CuAu-ordered In0.5Ga0.5Sb was studied in PET-OMAD-S (machine-learned potential), where its volume equals 32 A^3/atom.
ThSi2 (space group I4_1/amd) was studied in DFT-r2SCAN, where its volume equals 21 A^3/atom. When it is measured, the volume is 20.35 Å³/atom (diffraction).
ZrMoS4 (space group Pmmn) was studied in PBE+D3(BJ), where its volume equals 19 A^3/atom.
CoNiPd2 (space group P2/m) was studied in SevenNet-0 (machine-learned potential), where its volume equals 13 A^3/atom.
Within PET-OMat-S (machine-learned potential), LiAsSe2 (space group C2/m) is found to have a volume of 23 A^3/atom. When LiAsSe2 (Cc) is measured, the volume is 21.74 Å³/atom (100 K, diffraction).
RuCoIrNiSi8 (space group P2/m) was studied in PET-OMat-S (machine-learned potential), where its volume equals 14 A^3/atom.
ZnSiN2 (space group R3m) was studied in DFT-PBEsol, where its volume equals 10 A^3/atom.
Within PET-OMAD-S (machine-learned potential), delta-AuSn (space group P6_3/mmc) is found to have a volume of 22 A^3/atom. Experiment gives it a volume of 22.35 Å³/atom (diffraction).
TiTaCN (space group R3m) was studied in DFT-PBEsol, where its volume equals 10 A^3/atom.
Cs2PbSnI4Br2 (space group Pmmm) was studied in DFT-PBEsol, where its volume equals 45 A^3/atom.
KRb2Bi (space group F-43m) was studied in PET-MAD-S 1.6 (machine-learned potential), where its volume equals 43 A^3/atom.
ordered Sn0.5Ge0.5Te (space group Cm) was studied in PET-OMat-S (machine-learned potential), where its volume equals 31 A^3/atom.
Within PET-OMat-S (machine-learned potential), Ni3Si (space group Pm-3m) is found to have a volume of 11 A^3/atom.
ordered Zn0.75Cd0.25S (space group P-43m) was studied in DFT-PBEsol, where its volume equals 20 A^3/atom.
ordered CdS0.5Se0.5 (space group P3m1) was studied in PET-MAD-S 1.6+D3(BJ) (machine-learned potential), where its volume equals 27 A^3/atom.
orthorhombic PdSn was studied in DFT-PBE, where its volume equals 20 A^3/atom. Measurements on PdSn (Pnma) find a volume of 18.74 Å³/atom (diffraction).
Within DFT-PBEsol, SnGe4C (space group P3m1) is found to have a volume of 21 A^3/atom.
Within DFT-PBEsol, Li2CPN (space group Fmm2) is found to have a volume of 18 A^3/atom.
Al was studied in SevenNet-l3i5 (machine-learned potential), where its volume equals 16 A^3/atom. As measured, it has a volume of 16.60 Å³/atom (diffraction).
Within MACE-MPA-0 (machine-learned potential), BeCd4Se2Te3 (space group Cm) is found to have a volume of 31 A^3/atom.
ordered NaCl0.2Br0.8 (space group I4/mmm) was studied in SevenNet-0 (machine-learned potential), where its volume equals 27 A^3/atom.
Ga5P3NAs (space group Cm) was studied in DFT-PBE, where its volume equals 19 A^3/atom.
Within MACE-MPA-0 (machine-learned potential), Sn5Pb3S2Se2Te4 (space group P1) is found to have a volume of 31 A^3/atom.
Within DFT-PBE, Mg5CdSSe2Te3 (space group Cm) is found to have a volume of 30 A^3/atom.
LaYNb2O8 (space group C2) was studied in DFT-PBEsol, where its volume equals 13 A^3/atom.
Hf2TiC3 (space group P-3m1) was studied in PET-OMAD-S (machine-learned potential), where its volume equals 11 A^3/atom.
Within PET-MAD-S 1.6 (machine-learned potential), W2HfTiO8 (space group Pmmm) is found to have a volume of 11 A^3/atom.
HfZr2TaO8 (space group I-42m) was studied in MACE-MPA-0 (machine-learned potential), where its volume equals 11 A^3/atom.